1. Hf2Se4I3Br (P1, triclinic): HSE06+D3(BJ) electron effective mass m* 0.63 m0
2. anatase HfO2, P = 6 GPa: DFT (PBEsol) average volume per atom 13 Å³/atom; vs measured: HfO2 (P21/c) at ambient pressure: volume = 11.53 Å³/atom (diffraction)
3. TaTiB4 (Pmmm, orthorhombic), 1/1 SL: DFT (PBEsol) E_f -1.0 eV per atom
4. LuAlBr6 (C2, monoclinic): GAM (remark: doubtful: it includes the strain energy of another functional's geometry) E_f -1.3 eV per atom
5. ZnAg2TiS4 (I-4, tetragonal): DFT (PBEsol) electron effective mass m* 0.78 m0
6. Mg3ZnSi2O8 (Cm, monoclinic), uniaxial strain ε = +3% along [001]: DFT-LDA calculated electronic band gap 3.5 eV
7. Sc4O4I3Br (Cm, monoclinic): DD-r2SCANH+SOC calculated direct gap Eg,dir 3.951 eV
8. AgInAt4 (I-4, tetragonal): DFT (PBEsol) Debye temperature ΘD from the average sound velocity 79.62 K
9. Sc2InGa3N6 (Pm, monoclinic): SevenNet-l3i5 (machine-learned potential) E_f -0.6 eV per atom
10. RbLaIn2Cl6 (R3): SevenNet-l3i5 (machine-learned potential) (remark: without LO-TO splitting) highest-frequency Γ mode without LO–TO splitting 242 cm⁻¹
11. Ga2AlN2As (P3m1, trigonal), with the lattice vectors of Ga2AlN2P: DFT (PBEsol) frequency of the lowest Γ-point optical mode (negative values denote imaginary frequencies) 34.89 cm⁻¹
12. Ga3SbTe2 (P-3m1, trigonal): DFT (PBEsol) E_f -0.1 eV per atom
13. Y3ScC2Te2 (P3m1, trigonal): PET-OMat-S (machine-learned potential) compression modulus 88 GPa
14. HfTiMnNi (P4mm, tetragonal): DFT (PBEsol) E_f -0.4 eV per atom
15. PbSi5C6 (C222): PET-OMAD-S (machine-learned potential) compression modulus 192 GPa
16. Mg2BeHg3Te6 (P3m1), on the lattice of Mg2BeCd3Te6: DFT (PBEsol) (remark: doubtful: the gap is so narrow that the bands may be crossed or inverted) calculated electronic band gap 0.1 eV
17. La2Pd2PSbO2 (P4mm, tetragonal): HSE06 hybrid DFT average volume per atom 19 Å³/atom
18. BaSr2As2 (P-3m1, trigonal): DFT (PBEsol) frequency of the lowest Γ-point optical mode (negative values denote imaginary frequencies) 68.63 cm⁻¹, average high-frequency dielectric constant 7.737, directionally averaged long-wavelength refractive index 2.781
19. WIr2Rh (Cmcm, orthorhombic): DFT-LDA average DOS within approximately ±0.4 eV of the Fermi level 0.633 states/eV per atom
20. Rh2AgZn3 (P4/mmm, tetragonal): DFT (PBEsol) electrical resistivity at 300 K 6 μΩ cm
21. stannite Cu2CdSnTe4: DFT-LDA average volume per atom 28 Å³/atom
22. LiThNSe (R-3m, rhombohedral), under +6.75% shear between [11-20] and [1-100]: r2SCAN meta-GGA (remark: without LO-TO splitting) highest-frequency Γ mode without LO–TO splitting 568 cm⁻¹
23. IrPd3 (I4/mmm, tetragonal): HSE06 hybrid DFT calculated electronic band gap 0.0 eV
24. Ru2As3Bi (Pm): DFT (PBEsol) calculated electronic band gap 0.0 eV
25. PbSi3 (C2/m, monoclinic): SG4 (remark: doubtful: it includes the strain energy of another functional's geometry) E_f 0.3 eV per atom
26. AlGaSnI6 (R3), +1% uniaxial strain along [1-100]: r2SCAN+D3(BJ) (remark: without LO-TO splitting) highest-frequency Γ mode without LO–TO splitting 375 cm⁻¹
27. HfTi4ZrN6 (P4/mmm, tetragonal): PET-OMAD-S (machine-learned potential) average volume per atom 10 Å³/atom
28. CuTlSe2 (I-42d, tetragonal): PET-OMAD-S (machine-learned potential) compression modulus 55 GPa
29. Li2TlAsTe4 (I-42m, tetragonal): HSE06 hybrid DFT calculated direct gap Eg,dir 0.824 eV
30. Zn6SeS5 (P31m, trigonal): r2SCAN meta-GGA ΔH_mix relative to ZnS (P63mc) and ZnSe (P63mc) 3.829 meV/atom
31. Ta2Pb (I4/mmm, tetragonal), ε_biax = -3.6% in the (110) plane, all other strains zero: TM calculated electronic band gap 0.0 eV
32. MgHg2ZnSe4 (R3m), +2.4% uniaxial strain along [0001]: GAM total energy per atom referenced to zero strain 2.874 meV/atom, uniaxial normal stress (compression negative) 1.380 GPa